Calculated properties

PBEsol gives ReTaV (space group Imma) a ρ of 15.09 g/cm^3, a mean NN distance of 2.663 angstrom, an a of 5.029 angstrom, a b of 5.146 angstrom, a c-axis length of 7.113 angstrom and a mean distance d_avg of the 16 nearest atoms from the Ta site of 3.005 angstrom. LDA gives Cs2N2TeZn3 (space group P6/mmm) a ρ of 4.619 g/cm^3, a mean NN distance of 2.399 angstrom, an a of 6.250 angstrom, a c-axis length of 6.564 angstrom and a mean distance d_avg of the 6 nearest atoms from the Te site of 3.608 angstrom. PBEsol predicts that AgCuN (space group P6_3/mmc) (started as P63mc) has a ρ of 8.229 g/cm^3, a mean NN distance of 2.175 angstrom, an a of 3.246 angstrom, a c-axis length of 8.201 angstrom and a shortest distance between silver and a neighbouring atom of 2.778 angstrom. Measurements on HfSi (Pnma) find a density of 10.27 g/cm³ (FeB type) and a = 6.889, b = 3.772, c = 5.223 Å (diffraction, on the paper's own axes). PBE predicts that FeB-type HfSi (space group Pnma) has a ρ of 9.990 g/cm^3, a mean NN distance of 2.592 angstrom, an a of 6.902 angstrom, a b of 3.792 angstrom, a c-axis length of 5.248 angstrom and a mean distance d_avg of the 7 nearest atoms from the Hf site of 2.759 angstrom. r2SCAN gives AuGaTe2 (space group P-3m1) a ρ of 8.702 g/cm^3, a mean NN distance of 2.913 angstrom, an a of 4.054 angstrom, a c-axis length of 6.995 angstrom and a mean distance d_avg of the 6 nearest atoms from the Ga site of 2.940 angstrom. PBEsol predicts that VNbMo2 (space group P2/m) has a ρ of 9.152 g/cm^3, a mean NN distance of 2.669 angstrom, an a of 2.740 angstrom, a b of 4.361 angstrom, a c-axis length of 5.172 angstrom and a cell angle beta (conventional cell) of 99.62 degrees. Experiment gives CTi (Fm-3m) a density of 4.938 g/cm³ (cubic) and a = 4.324 Å (X-ray diffraction). LDA gives rocksalt CTi a ρ of 5.127 g/cm^3, a mean NN distance of 2.132 angstrom, an a of 4.265 angstrom and a mean distance d_avg of the 6 nearest atoms from the Ti site of 2.132 angstrom. rev-vdW-DF2 predicts that GaGeSb3Te7 (space group P3m1) has a ρ of 6.375 g/cm^3, a mean NN distance of 2.974 angstrom, an a of 4.245 angstrom, a c-axis length of 23.38 angstrom and a mean distance d_avg of the 6 nearest atoms from the Ga site of 2.933 angstrom. PBE+D3(BJ) gives BrOSb (space group Pnma) a ρ of 5.747 g/cm^3, a mean NN distance of 2.338 angstrom, an a of 7.039 angstrom, a b of 3.855 angstrom, a c-axis length of 9.271 angstrom and a mean distance d_avg of the 3 nearest atoms from the O site of 2.144 angstrom. In experiments on Br5Cs3Mn (I4/mcm), the density is 3.95 g/cm³ (Cs3CoCl5 type, X-ray density, X-ray powder diffraction) and a = 9.604, c = 15.567 Å (single crystal, 297 K, single-crystal X-ray diffraction). r2SCAN gives Br5Cs3Mn (space group I4/mcm) a ρ of 3.902 g/cm^3, a mean NN distance of 3.015 angstrom, an a of 9.660 angstrom, a c-axis length of 15.56 angstrom and a mean distance d_avg of the 4 nearest atoms from the Mn site of 2.488 angstrom. PBEsol predicts that Fe3MnNiPt (space group P4mm) (remark: doubtful) has a ρ of 11.36 g/cm^3, a mean NN distance of 2.486 angstrom, an a of 2.558 angstrom, a c-axis length of 10.64 angstrom and a mean distance d_avg of the 14 nearest atoms from the Mn site of 2.640 angstrom. PBE+D3(BJ) predicts that Se9Sn4TeZr (space group P3m1) has a ρ of 6.039 g/cm^3, a mean NN distance of 2.733 angstrom, an a of 3.827 angstrom and a mean distance d_avg of the 6 nearest atoms from the Sn site of 2.749 angstrom. PBE predicts that AlBN2 (space group R3m) has a ρ of 3.276 g/cm^3, a mean NN distance of 1.650 angstrom, an a of 2.866 angstrom, a c-axis length of 14.06 angstrom and a mean distance d_avg of the 4 nearest atoms from the Al site of 1.832 angstrom. PBE predicts that GePd (space group P2_13) has a ρ of 9.189 g/cm^3, a mean NN distance of 2.664 angstrom, an a of 5.058 angstrom and a mean distance d_avg of the 13 nearest atoms from the Pd site of 2.902 angstrom. PBEsol predicts that Ge3Pb (space group C2/m) has a ρ of 6.542 g/cm^3, a mean NN distance of 2.531 angstrom, an a of 14.10 angstrom, a b of 4.226 angstrom, a c-axis length of 7.341 angstrom and a cell angle beta (conventional cell) of 99.43 degrees. In the lab, ZrN (Fm-3m) shows a density of 7.349 g/cm³ (NaCl type, X-ray density) and a = 4.61 Å (rock salt). PBE predicts that rock-salt ZrN (space group Fm-3m) has a ρ of 7.197 g/cm^3, a mean NN distance of 2.298 angstrom, an a of 4.596 angstrom and a mean distance d_avg of the 6 nearest atoms from the N site of 2.298 angstrom. Experiment gives AgLaOS (P4/nmm) a density of 6.3 g/cm³ (directly measured, not from X-ray cell, measured density). PBEsol predicts that AgLaOS (space group P3m1) has a ρ of 5.717 g/cm^3, a mean NN distance of 2.393 angstrom, an a of 4.135 angstrom, a c-axis length of 5.784 angstrom and a mean distance d_avg of the 3 nearest atoms from the S site of 2.399 angstrom. When Al3Hf (I4/mmm) is measured, a = 3.893, c = 8.925 Å (D022). PBE gives D022 Al3Hf (space group I4/mmm) a ρ of 6.206 g/cm^3, a mean NN distance of 2.792 angstrom, an a of 3.948 angstrom, a c-axis length of 8.907 angstrom and a mean distance d_avg of the 12 nearest atoms from the Hf site of 2.914 angstrom. rVV10 predicts that CrMoO6 (space group Pm) has a ρ of 4.105 g/cm^3, a mean NN distance of 1.722 angstrom, an a of 4.040 angstrom, a b of 3.583 angstrom, a c-axis length of 7.015 angstrom and a cell angle beta (conventional cell) of 103.6 degrees. PBEsol predicts that GeMoSi (space group P4/mmm) has a ρ of 7.738 g/cm^3, a mean NN distance of 2.619 angstrom, an a of 3.246 angstrom, a c-axis length of 8.009 angstrom and a mean distance d_avg of the 10 nearest atoms from the Mo site of 2.653 angstrom. PBEsol gives Au2Pb (space group Fd-3m) (+2% biaxial strain in the (001) plane) a ρ of 15.70 g/cm^3, a mean NN distance of 2.946 angstrom, a minimum first-shell coordination distance d_min of Au of 2.802 angstrom, a first-shell Au bond distance (max.) of 2.867 angstrom and a lattice strain Δd/d0 of the (001) planes of -2.714 %. PBEsol gives ordered YCo4Ga0.5Al0.5 (space group Cmmm) a ρ of 7.544 g/cm^3, a mean NN distance of 2.444 angstrom, an a of 4.819 angstrom, a b of 8.617 angstrom, a c-axis length of 7.909 angstrom and a mean distance between the Co site and its first-shell neighbors of 2.420 angstrom. r2SCAN predicts that MoSi2-type Au2Al (space group I4/mmm) has a ρ of 14.22 g/cm^3, a mean NN distance of 2.733 angstrom, an a of 3.340 angstrom, a c-axis length of 8.811 angstrom and a mean distance d_avg of the 4 nearest atoms from the Au site of 2.733 angstrom. r2SCAN gives CGe4 (space group I-4m2) a ρ of 5.601 g/cm^3, a mean NN distance of 2.245 angstrom, an a of 3.702 angstrom, a c-axis length of 26.18 angstrom and a mean distance d_avg of the 4 nearest atoms from the C site of 2.119 angstrom.